Formula, Space group, Case, Method, "Near-Fermi-level density of states (DOS, window half-width ≈ 0.2 eV) [states/eV per atom]", Spin polarization ratio near the Fermi energy [%], max. atomic spin moment m_s [μB], experiment
Mn3Sn, "P6_3/mmc, hexagonal", moments aligned ferromagnetically, PW91, 0.852, 2.00, 1.687, "Mn3Sn (P63/mmc): ordered moment 3 μB (for Mn, by neutron diffraction)"